Simulation summary

Calculations on Sr [Fm-3m] with SevenNet-l3i5 (machine-learned potential) yield a cell volume per atom of 54.8 Å^3/atom. Experimentally, it has a volume of 56.32 Å³/atom (diffraction).